Calculations on δ-niobium nitride (pressure: 3 GPa) with DFT-r2SCAN yield a DOS within ~0.2 eV of E_F of 0.495 states/eV per atom.
Calculations on Th2In (I4/mcm) with DFT-r2SCAN yield a DOS within ~0.2 eV of E_F of 0.966 states/eV per atom.
Calculations on Fe2Co3Pt3 (P-4m2) (+3% shear strain between [001] and [100]) with DFT-PBEsol yield a DOS within ~0.2 eV of E_F of 0.843 states/eV per atom, a degree of spin polarisation around E_F of -43.28 %, a largest single-site spin moment (m_max) of 2.953 μB, an E_strain of 5.029 meV per atom and a shearing stress of 4.218 GPa.
With DFT-PBE, we obtain for a 2D slab of vanadium diselenide (VSe2) (biaxially strained in plane by +1.5%) (remark: not the ground state; doubtful) a DOS within ~0.2 eV of E_F of 0.481 states/eV per atom.
Calculations on IrNiSi4 (R-3m) (at 2.5 GPa) with vdW-DF yield a DOS within ~0.2 eV of E_F of 0.217 states/eV per atom.
Calculations on Ta2Ir (I4/mcm) with DFT (LDA) yield a DOS within ~0.2 eV of E_F of 0.845 states/eV per atom.
With r2SCAN+rVV10, we obtain for Y3Ag2HgMg3 (Amm2) a DOS within ~0.2 eV of E_F of 0.973 states/eV per atom.
With DFT-PBE, we obtain for bcc molybdenum (biaxial ε_∥ = -0.75%, (001) plane) a DOS within ~0.2 eV of E_F of 0.623 states/eV per atom, a mean Fermi velocity ⟨v_F⟩ of 7.931 10⁵ m/s, an E_strain of 3.295 meV per atom and a ⟨σ_∥⟩ (tension positive) of -4.149 GPa.
With DFT-PBE, we obtain for Zr2NiZnAl2 (C2/m) a DOS within ~0.2 eV of E_F of 0.733 states/eV per atom.
With DFT-PBEsol, we obtain for ordered GaP0.75As0.25 (R-3m) (at the lattice parameters of In4P3As) a DOS within ~0.2 eV of E_F of 0.503 states/eV per atom.
Calculations on Co2CuPtAl4 (P1) (+1.6% uniaxial deformation along [001], cell otherwise fixed) with DFT-PBEsol yield a DOS within ~0.2 eV of E_F of 0.690 states/eV per atom, an E_strain of 2.587 meV per atom and a uniaxial stress (tension positive) of 4.055 GPa.
Calculations on strontium iron niobate (Sr2FeNbO6) (P4/mmm) with DFT-r2SCAN yield a DOS within ~0.2 eV of E_F of 0.139 states/eV per atom, a degree of spin polarisation around E_F of -49.53 % and a largest single-site spin moment (m_max) of 4.017 μB.
Calculations on RuCoSi4 (P4/mmm) (pressure: 4 GPa) with DFT (LDA) yield a DOS within ~0.2 eV of E_F of 0.391 states/eV per atom.
With revPBE, we obtain for ordered Hf0.6Zr0.4C (R-3m) a DOS within ~0.2 eV of E_F of 0.143 states/eV per atom.
With DFT-PBEsol, we obtain for CoPd (Pm-3m) a DOS within ~0.2 eV of E_F of 1.631 states/eV per atom, a degree of spin polarisation around E_F of -88.30 % and a largest single-site spin moment (m_max) of 2.020 μB. When CoPd (phase not stated) is measured, the ordered moment is 2 μB (for Co, neutron diffraction).
Calculations on Sn2Si2CGe3 (Pm) with r2SCAN+rVV10 yield a DOS within ~0.2 eV of E_F of 0.026 states/eV per atom.
With DFT-PBE, we obtain for RuCuAl2 (P4/mmm) a DOS within ~0.2 eV of E_F of 0.298 states/eV per atom and a mean Fermi velocity ⟨v_F⟩ of 6.666 10⁵ m/s.
With DFT-r2SCAN, we obtain for HfTaNbC3 (P3m1) a DOS within ~0.2 eV of E_F of 0.257 states/eV per atom.
With PBE+D3(BJ), we obtain for tantalum diselenide (TaSe2) (P63/mmc) a DOS within ~0.2 eV of E_F of 0.816 states/eV per atom, an orientationally averaged unscreened plasma frequency of 2.828 eV, a free-carrier plasma energy in the ab plane of 3.344 eV, an unscreened plasma frequency along c of 1.279 eV, a mean ρ_0 × λ over crystal directions of 17.37 10⁻¹⁶ Ω m² and a resistivity–mean free path product in the basal plane of 12.39 10⁻¹⁶ Ω m². Experiment gives it a plasma energy of 0.746 eV (single crystal, along c, polarised reflectivity) and a plasma energy of 0.746 eV (along c, from the spectral weight below 2,000 cm⁻¹, by infrared reflectivity, on a single crystal).
Calculations on TaVCSi (R3m) (at 15 GPa) with DFT-PBE yield a DOS within ~0.2 eV of E_F of 0.887 states/eV per atom and a mean Fermi velocity ⟨v_F⟩ of 3.462 10⁵ m/s.
Calculations on TaMoCSi (R3m) with DFT-PBEsol yield a DOS within ~0.2 eV of E_F of 0.783 states/eV per atom and a mean Fermi velocity ⟨v_F⟩ of 3.874 10⁵ m/s.
Calculations on PtCuOSe (R3m) (-1.5% biaxial strain in the (10-10) plane) with AM05 yield a DOS within ~0.2 eV of E_F of 0.594 states/eV per atom.
With LAK, we obtain for Ta2Nb2WGe5 (R-3m) a DOS within ~0.2 eV of E_F of 0.641 states/eV per atom.
Calculations on In4NPAs2 (R3m) with r2SCAN+D4 yield a DOS within ~0.2 eV of E_F of 0.072 states/eV per atom.
Calculations on ordered Ba0.5Ca0.5 (Pm-3m) with DFT-PBE yield a DOS within ~0.2 eV of E_F of 1.710 states/eV per atom and a mean Fermi velocity ⟨v_F⟩ of 2.377 10⁵ m/s.
With DFT-r2SCAN, we obtain for Mn2Pt3Ni3 (P4mm) a DOS within ~0.2 eV of E_F of 0.506 states/eV per atom, a degree of spin polarisation around E_F of -25.86 % and a largest single-site spin moment (m_max) of 3.883 μB.
With DFT-PBE, we obtain for IrMn (P4/mmm) (ε_[110] = -1.5%, uniaxial) a DOS within ~0.2 eV of E_F of 0.908 states/eV per atom, a mean Fermi velocity ⟨v_F⟩ of 5.157 10⁵ m/s and a degree of spin polarisation around E_F of 16.27 %.
With DFT-PBEsol, we obtain for Ti4AlC2Bi (P-6m2) a DOS within ~0.2 eV of E_F of 0.440 states/eV per atom.
Calculations on RhCo (R-3m) with DFT-PBEsol yield a DOS within ~0.2 eV of E_F of 1.524 states/eV per atom, a mean Fermi velocity ⟨v_F⟩ of 3.583 10⁵ m/s, a degree of spin polarisation around E_F of -16.12 %, a largest single-site spin moment (m_max) of 1.733 μB and an energy relative to the Pm phase of 9.73 meV per atom.
Calculations on TaTiWMo (Pmmn) (-1.5% uniaxial strain along [100]) with DFT-r2SCAN yield a DOS within ~0.2 eV of E_F of 0.954 states/eV per atom, an E_strain of 2.569 meV per atom and a uniaxial stress (tension positive) of -3.226 GPa.
Calculations on Au2Cu2InSn (I4mm) with DFT (LDA) yield a DOS within ~0.2 eV of E_F of 0.307 states/eV per atom.
Calculations on AlVAs2I2 (Cm) (ε_[010] = -1.5%, uniaxial) with DFT (LDA) yield a DOS within ~0.2 eV of E_F of 0.517 states/eV per atom and a largest single-site spin moment (m_max) of 0.000 μB.